r2SCAN meta-GGA predicts that Hf₂PdSi₂ (P4/mbm) has a DOS within ~0.2 eV of EF of 0.317 states/eV per atom.
GLLB-SC gives HfSeI₂ (R3m) an electron band mass of 1.87 m₀.
r2SCAN meta-GGA gives AgGaTe₂ (I-42d) (P = 2 GPa) a cell volume per atom of 29.5 Å3/atom. Experiment gives AgGaTe2 (I-42d) at ambient pressure a volume of 29.51 Å³/atom (diffraction).
TM predicts that WRu₅Al₄ (P4/mmm) has a DOS within ~0.2 eV of EF of 0.742 states/eV per atom.
DFT (PBEsol) gives Cu₂FeAlO₄ (P-3m1) (ε_biax = +3% in the (10-10) plane) a cell volume per atom of 10.1 Å3/atom.
WC predicts that IrGe (F-43m) has a DOS within ~0.2 eV of EF of 0.419 states/eV per atom and a Fermi velocity averaged over the Fermi surface of 7.890 10⁵ m/s.
r2SCAN meta-GGA predicts that RbZnAuTe₂ (Cmme) (ε_biax = -1.2% in the (010) plane) has a cell volume per atom of 33.2 Å3/atom.
MACE-MPA-0 (machine-learned potential) gives VRe2 (Fd-3m) (on the lattice of VMn2) a GH of 187.8 GPa, a Young's modulus (Voigt–Reuss–Hill average) of 528.0 GPa, an elastic stiffness coefficient c11 of 1076 GPa, an elastic stiffness coefficient c12 of 860.0 GPa, an elastic stiffness coefficient c44 of 272.2 GPa and a Poisson's ratio (Voigt–Reuss–Hill average) of 0.406.
TM predicts that Sc₅RhAg₄ (P4/mmm) (same cell size and shape as Sc₅RhZn₄) has a computed band gap of 0.00 eV.
PBEsol+DMFT predicts that LaNiSn (P63/mmc) has a highest long-lived on-site d-electron moment in the paramagnetic (PM) phase of 0.148 μ_B, a highest instantaneous on-site magnetic moment of the d electrons of 1.016 μ_B and a QP mass enhancement of 1.359.
MACE-MPA-0 (machine-learned potential) predicts that Ni5Al7 (Amm2) (remark: without LO-TO splitting) has a highest optical phonon frequency at Γ of 352 cm⁻¹.
HSE06 hybrid DFT gives Au₇AgCuSn₃ (Imm2) (-1.2% axial strain in the [010] direction) a computed band gap of 0.00 eV.
SevenNet-l3i5 (machine-learned potential) predicts that ordered Sr₀.₅Ba₀.₅NbO₃ (P4/mmm) has a bulk modulus B of 168 GPa.
r2SCAN-L gives A15 Cr₃Pt (ε_biax = +1.5% in the (111) plane) a computed band gap of 0.00 eV.
MS1 gives HfZr2VS8 (C222) a magnetization M of 0.08 μB/atom.
r2SCAN meta-GGA gives CdBiAsO₅ (P-1) (ε_biax = -1.5% in the (001) plane) (remark: doubtful) a reciprocal of the direction-averaged inverse hole effective mass of 2.079 m₀.
PBEsol+SOC gives Y₂Mn₃NiSi₄ (P-4m2) a DOS within ~0.2 eV of EF of 0.584 states/eV per atom, a maximum site-projected spin moment of 2.044 μ_B and a maximum absolute local orbital moment of 0.029 μ_B.
B1WC gives 2H-GaP a computed band gap of 2.20 eV. As measured, GaP (wurtzite, P63mc) has a band gap of 2.13 eV (nanostructure, 4 K).
DFT (PBEsol) predicts that Ga2S2Te (I41md) (+1% uniaxial strain along [100]) (remark: doubtful) has a reciprocal of the direction-averaged inverse hole effective mass of 0.508 m₀.
r2SCAN-L gives Pt₅InGe (P4/mmm) a formation energy per atom of -0.41 eV per atom.
HSE06 hybrid DFT predicts that YGeTaO₆ (P-31c) (same cell size and shape as YTiTaO₆) has a computed lowest direct bandgap of 5.073 eV.
HSE06 hybrid DFT predicts that orthorhombic perovskite SrZrO₃ (Pnma) (+1.2% axial strain in the [100] direction) has a distance from O to its farthest first-shell neighbor of 2.107 angstrom and an average lateral strain of -0.314 %.
DFT (PBEsol) gives cubic NaNbO₃ (P = 8 GPa) a lowest q = 0 optical phonon frequency ν_opt (minus sign if imaginary) of -152.6 cm⁻¹.
PET-OMat-S (machine-learned potential) gives ordered PtCoSi₀.₇₅Ge₀.₂₅ (Pm) a GH of 50.41 GPa, a Young's modulus (Voigt–Reuss–Hill average) of 139.1 GPa, a Poisson's ratio (Voigt–Reuss–Hill average) of 0.380, a longitudinal acoustic velocity (polycrystalline average) of 4.569 km s⁻¹, an isotropic aggregate VS of 2.013 km s⁻¹ and an elastic Debye temperature θD of 287.4 K.